DFT results

Crystal & Symmetry & Case & Method & Remark & Result & expt. \\
\hline
VCuCl2F & P2/m & - & DFT (LDA) & not the ground state & volume 16.4 Å³/atom & - \\
SnMn3 & P6_3/mmc & in the ferromagnetic phase & DFT-PBE & - & lattice constant a 5.447 Å; lattice constant c 4.314 Å; density 8.494 g/cm³; mean distance to the nearest neighbour 2.530 Å & SnMn3 (Ni3Sn (D0_19) type, P63/mmc): a = 5.665, c = 4.533 Å (Mn-saturated at 490-640 C, X-ray diffraction) \\
BiTaSc2N4 & P-6m2 & - & DFT-PBEsol & doubtful: it includes the strain energy of another functional's geometry & formation energy -1.40 eV/atom & - \\
Nb2TiN3 & C2/m & - & DFT (r2SCAN) & - & density of states within about 0.4 eV of the Fermi level 0.422 states/eV per atom & - \\
PbZnSe2 & R-3m & - & DFT-PBEsol & without LO-TO splitting & highest zone-center phonon 163 cm-1 & - \\
Cu3Au7 & C2 & - & EAM (force field) & - & shear modulus (Hill average) 31.38 GPa; Young's modulus (Hill average) 89.52 GPa & - \\
ordered Si0.5Ge0.5 & P3m1 & +1.6% biaxial strain in (0001), no Poisson relaxation & Tersoff (force field) & - & energy relative to the unstrained cell 7.177 meV/atom; mean in-plane stress, positive in tension 3.263 GPa & - \\
ordered Al0.5Ga0.5P & P3m1 & +2% biaxial strain in (0001), no Poisson relaxation & DFT-PBE & - & mean distance to the nearest neighbour 2.408 Å; shortest distance from Al to its first shell of neighbours 2.406 Å; longest distance from Al to its first shell of neighbours 2.412 Å & - \\
AlAg2Co2As & P3m1 & [0001] axis strained uniaxially by +3% & DFT-PBE & - & lattice constant a 4.017 Å; lattice constant c 6.713 Å; density 7.708 g/cm³; mean distance to the nearest neighbour 2.442 Å; shortest distance from Al to its first shell of neighbours 2.323 Å; longest distance from Al to its first shell of neighbours 2.323 Å & - \\
ScCuSbCl & R3m & - & DFT (LDA) & doubtful: it includes the strain energy of another functional's geometry & formation energy -0.74 eV/atom & - \\
ordered In0.75Ga0.25P0.75As0.25 & Pmm2 & - & DFT-PBEsol & - & volume 24.6 Å³/atom & - \\
MnFe3 & P2/m & - & PET-OMat-S (machine-learned potential) & - & shear modulus (Hill average) 80.61 GPa; Young's modulus (Hill average) 209.1 GPa; Poisson's ratio (Hill average) 0.297; longitudinal speed of sound in a polycrystal 5.815 km/s; transverse speed of sound in a polycrystal 3.125 km/s; elastic Debye temperature 464.5 K & - \\
Nb4O5S5 & P-1 & - & SevenNet-0 (machine-learned potential) & - & shear modulus (Hill average) 11.45 GPa; Young's modulus (Hill average) 31.08 GPa; Poisson's ratio (Hill average) 0.356; longitudinal speed of sound in a polycrystal 4.025 km/s; transverse speed of sound in a polycrystal 1.901 km/s; elastic Debye temperature 224.3 K & - \\
AlNiIrRu & R3m & - & SevenNet-l3i5 (machine-learned potential) & - & elastic constant C11 289.0 GPa; elastic constant C12 217.1 GPa; elastic constant C13 102.8 GPa; elastic constant C33 360.4 GPa; elastic constant C44 19.48 GPa & - \\
Nb2MnNa2O7 & Cmcm & - & PBE+U & - & magnetic moment 0.00 μB/atom & - \\
ordered Ge0.5SiSn0.5C & P3m1 & [11-20] axis strained uniaxially by +1.6% & SevenNet-0 (machine-learned potential) & - & volume 15.7 Å³/atom & - \\
ordered W0.75Mo0.25Se1.75Te0.25 & P3m1 & [1-100] axis strained uniaxially by +3% & rev-vdW-DF2 & - & calculated smallest direct gap 0.822 eV & - \\
HfTe2 & P-3m1 & -1.2% uniaxial strain along [0001] & PBE+D3(BJ) & without LO-TO splitting & highest zone-center phonon 186 cm-1 & - \\
wurtzite AlN & - & - & PBEsol+D3 & without LO-TO splitting & highest zone-center phonon 729 cm-1 & AlN (F-43m): highest zone-centre phonon = 646 cm⁻¹ (film, infrared spectroscopic ellipsometry) \\
wurtzite InSb & - & [1-100] axis strained uniaxially by +1.6% & DFT (LDA) & - & calculated band gap 0.00 eV & unstrained InSb (ZnS type, F-43m): band gap = 0.17 eV (298 K) \\
TaTi2Co6 & C222 & - & EAM (force field) & - & volume 13.2 Å³/atom & - \\
CrPS4 & C2/m & -0.75% equibiaxial strain in (001) & rev-vdW-DF2 & - & electron effective mass 1.10 m_e & - \\
AlZnAu & F-43m & - & DFT-PBE & - & elastic constant C44 19.96 GPa; Poisson's ratio (Hill average) 0.422; longitudinal speed of sound in a polycrystal 3.614 km/s; transverse speed of sound in a polycrystal 1.325 km/s; elastic Debye temperature 168.7 K & - \\
AuSbSe2 & R3m & - & MACE-MPA-0 (machine-learned potential) & - & lowest optical phonon at the zone centre (negative if imaginary) 50.01 cm⁻¹ & - \\